Simulation summary

r²SCAN+rVV10 gives C6H6B2O4F2 (P-1) a formation energy of -0.95 eV per atom.
r2SCAN gives AuVSe$_2$ (P6$_3$/mmc, no. 194) a formation energy of -0.59 eV per atom.
r²SCAN+rVV10 gives Tl$_2$LaAcSe$_4$ (P2/m, no. 10) a formation energy of -1.64 eV per atom.
r2SCAN predicts that Pb(IO$_3$)$_2$ (P2$_1$/c, no. 14) has a formation energy of -0.60 eV per atom. As measured, Pb(IO3)2 (phase not stated) has a formation enthalpy of -118.4 kcal/mol, or -0.5705 eV/atom (298 K).
r²SCAN+U predicts that CuMn2Fe3(PO4)6 (P1) has a formation energy of -2.10 eV per atom.
r2SCAN predicts that Ni2RhIr2 (P-3m1) has a formation energy of 0.06 eV per atom.
r2SCAN gives Fe2NiPt8 (C2/m) a formation energy of -0.21 eV per atom.
r²SCAN+U gives BiCuF$_6$ (R$\bar{3}$, no. 148) a formation energy of -2.07 eV per atom.
r²SCAN+U+rVV10 predicts that RbVCl$_5$ (Imm2, no. 44) has a formation energy of -1.46 eV per atom.
r2SCAN predicts that Ti$_4$CuSi$_4$ (C2/m, no. 12) has a formation energy of -0.71 eV per atom.
r2SCAN predicts that LiHoP4O12 (C2/c) has a formation energy of -2.68 eV per atom.
r2SCAN gives La$_2$NiGa$_3$ (Fmmm, no. 69) a formation energy of -0.64 eV per atom.
r2SCAN predicts that VNiIr$_6$ (Fmmm, no. 69) has a formation energy of -0.19 eV per atom.
r2SCAN predicts that CaNiGe (P4/nmm, no. 129) has a formation energy of -0.56 eV per atom.
r²SCAN+rVV10 gives rock-salt RbCl (Fm-3m) a formation energy of -2.28 eV per atom. In experiments on RbCl (Fm-3m), the formation enthalpy is -430.5 kJ/mol, or -2.231 eV/atom (298 K, thermochemical table).
r²SCAN+rVV10 gives Eu(NH$_3$)$_2$Br$_2$ (C2/m, no. 12) a formation energy of -0.92 eV per atom.
r2SCAN gives Pd2InSn (Imma) a formation energy of -0.47 eV per atom.
r2SCAN gives Gd3In5 (Cmcm) a formation energy of -0.59 eV per atom.
r²SCAN+rVV10 predicts that Ni$_3$GeTe$_2$ (P6$_3$/mmc, no. 194) has a formation energy of -0.26 eV per atom.
r2SCAN predicts that ZrPd$_3$Al$_2$ (P4/mmm, no. 123) has a formation energy of -0.83 eV per atom.
r2SCAN predicts that SrTcN$_3$ (C2/c, no. 15) has a formation energy of -0.54 eV per atom.
r²SCAN+U gives Tl2PuO2Cl4 (C2/m) a formation energy of -1.76 eV per atom.
r2SCAN gives Hf$_2$Fe$_3$Co (R$\bar{3}$m, no. 166) a formation energy of -0.26 eV per atom.
r2SCAN predicts that Na$_3$LiSb$_2$S$_6$ (C2/m, no. 12) has a formation energy of -0.85 eV per atom.